Calculated properties

BEEF-vdW run on cubic Cu3Sc in #225 finished: density of states within about 0.2 eV of the Fermi level = 0.693 states/eV per atom, mean Fermi velocity = 4.874 10⁵ m/s
evGW0@r2SCAN run on fluorite-type magnesium fluoride finished: calculated band gap = 11.2 eV; vs expt.: MgF2 (P42/mnm): band gap = 12.4 eV (reflectance)
MACE-MPA-0 (machine-learned potential) run on tetragonal Al4CuRh3 in #123 finished: lowest optical phonon at the zone centre (negative if imaginary) = 83.74 cm⁻¹
LDA run on orthorhombic Bi2S2Se in #71 (remark: doubtful) finished: hole mass (harmonic mean over directions) = 0.197 m_e
MACE-MPA-0 (machine-learned potential) run on CsCl-type AlPd (remark: without LO-TO splitting) finished: highest zone-center phonon = 210 cm⁻¹
MS-PBEl run on rhombohedral B2Ga5InSb8 in #160 (remark: doubtful: it includes the strain energy of another functional's geometry) finished: formation energy = 0.1 eV per atom
r2SCAN run on trigonal AlCo3Ni2 in #156 finished: formation energy = -0.1 eV per atom
HSE06 run on TiTaGaC in P-3m1, -1.5% biaxial strain in the (0001) plane finished: lowest optical phonon at the zone centre (negative if imaginary) = 79.93 cm⁻¹
rVV10 run on orthorhombic copper(I) iodide in #67 finished: density = 5.136 g/cm³, mean distance to the nearest neighbour = 2.508 Å, lattice constant a = 5.250 Å, lattice constant b = 7.016 Å, lattice constant c = 6.687 Å, mean distance from the Cu site to its 6 nearest neighbours = 2.880 Å; vs expt.: CuI (marshite, F-43m): density = 5.63 g/cm³
r2SCAN run on rhombohedral AlAu3Sc4 in #166, at 3 GPa finished: lowest optical phonon at the zone centre (negative if imaginary) = 35.54 cm⁻¹
HISS run on rhombohedral Br6MnPt in #148 finished: shear modulus (Hill average) = 16.87 GPa, Young's modulus (Hill average) = 42.82 GPa, elastic constant C11 = 46.79 GPa, elastic constant C12 = 14.07 GPa, elastic constant C13 = 25.24 GPa, elastic constant C33 = 65.73 GPa
rev-vdW-DF2 run on hexagonal magnesium boron nitride, +0.75% biaxial strain in the (0001) plane finished: volume = 13 Å³ per atom; vs expt.: unstrained Mg3BN3 (P63/mmc): volume = 12.46 Å³/atom (diffraction)
PBEsol run on trigonal AlN3Sc2 in #164, +2.4% biaxial strain in the (0001) plane (remark: without LO-TO splitting) finished: highest zone-center phonon = 671 cm⁻¹
HISS run on tetragonal AgBa2 in #139 finished: density of states within about 0.2 eV of the Fermi level = 0.940 states/eV per atom, mean Fermi velocity = 4.238 10⁵ m/s
PET-OMat-S (machine-learned potential) run on tetragonal InNiZr2 in #123 finished: volume = 19 Å³ per atom
r2SCAN+rVV10 run on NbCo5 in Cmmm, on the lattice of NbIr5 finished: density of states within about 0.2 eV of the Fermi level = 0.960 states/eV per atom, spin polarisation near the Fermi level = -9.82 %, largest spin moment on one atom = 1.922 μB
PBEsol run on AgAlTe2 in Pmn21, +1.6% biaxial strain in the (100) plane, other dimensions held finished: lowest optical phonon at the zone centre (negative if imaginary) = 26.55 cm⁻¹
r2SCAN+D3(BJ) run on trigonal GaIn2Se2Te in #156 finished: formation energy = -0.6 eV per atom
DD-r2SCANH run on ScAl3N4 in P3m1, -3% biaxial strain in the (0001) plane, other dimensions held finished: calculated smallest direct gap = 4.715 eV
rVV10 run on trigonal HfMoO8W in #156 (remark: doubtful: it relaxed to a cell whose proportions differ from the given one's by over 8%) finished: volume = 16 Å³ per atom
HSE06 run on tetragonal ordered PdIn0.5Ga0.5 in #123 finished: bulk modulus = 136 GPa
r2SCAN run on rhombohedral ordered Hg0.25Zn0.75S in #160 (remark: doubtful) finished: lattice thermal conductivity along the c axis at 300 K = 1.082 W/(m K)
r2SCAN0 run on monoclinic Ge2InO7Sc in #5 finished: calculated band gap = 5.9 eV
PBEsol run on monoclinic AlAsIn4N2Sb2 in #8 finished: formation energy = 0.0 eV per atom
HSE06 run on rhombohedral AsIn4NP2 in #160 finished: density of states within about 0.2 eV of the Fermi level = 0.042 states/eV per atom, shear modulus (Hill average) = 31.51 GPa, Young's modulus (Hill average) = 82.70 GPa, elastic constant C11 = 115.4 GPa, elastic constant C12 = 52.11 GPa, elastic constant C13 = 44.88 GPa
M11-L run on trigonal KS2Y in #164 finished: onset of strong absorption (10 per μm) = 3.382 eV, reflectance at 589 nm = 17.08 %, refractive index at 589 nm = 2.409, extinction coefficient at 589 nm = 0.000, refractive index at 193 nm = 1.808, extinction coefficient at 193 nm = 1.572
HLE17 run on tetragonal ordered In0.2Al0.8P in #82 (remark: doubtful) finished: electron effective mass = 0.40 electron masses
evGW@r2SCAN run on triclinic InPS3Se in #1, -1.5% uniaxial strain along [001] finished: calculated band gap = 3.8 eV
HSEsol run on tetragonal AgPd2Y in #123 finished: volume = 18 Å³ per atom
PET-OMat-S (machine-learned potential) run on monoclinic AlGa3PSb3 in #8, -1% biaxial strain in the (010) plane (remark: without LO-TO splitting) finished: highest zone-center phonon = 384 cm⁻¹
LDA run on cubic MgRhSb in #216 finished: elastic constant C44 = 36.17 GPa, Poisson's ratio (Hill average) = 0.358, longitudinal speed of sound in a polycrystal = 4.775 km/s, transverse speed of sound in a polycrystal = 2.245 km/s, elastic Debye temperature = 280.6 K
PBEsol run on triclinic AlAs4GaIn4Sb2 in #1 (remark: doubtful: it relaxed to a cell whose proportions differ from the given one's by over 8%) finished: volume = 28 Å³ per atom